DFT results

formula; space group; theory; mean atomic volume [A^3/atom]; observed
triclinic Na₈O₁₀SeTe; No. 1; MACE-MPA-0 (machine-learned potential); 12.7; -
monoclinic O₈Si₃Sn; No. 5; rigid-ion Morse (force field); 14.8; -
MnGe; P213; MACE-MPA-0 (machine-learned potential); 13.4; -
wurtzite GaN; P63mc; r²SCAN; 11.4; volume = 11.52 Å³/atom (diffraction)
orthorhombic BaOSZn; No. 63; PBEsol; 19.1; volume = 19.47 Å³/atom (240 K, diffraction)
monoclinic hafnium titanium sulfide Hf₄TiS₁₀; No. 12; PBE+D3(BJ); 20.8; -
monoclinic titanium tantalum silicide TiTaSi₄; No. 11; WC; 14.4; -
SnGeSi2O8; P1; r²SCAN; 17.7; -
monoclinic S; No. 5; optB88-vdW; 24.0; S (Fddd): volume = 25.76 Å³/atom (298 K, diffraction)
Na4Zn3HgAs4; I-42m; r²SCAN; 21.1; -
monoclinic tungsten molybdenum vanadium oxide WMo₂VO₈; No. 8; PBE+D3(BJ); 11.2; -
K2ZnCdO3; P21; MACE-MPA-0 (machine-learned potential); 17.4; -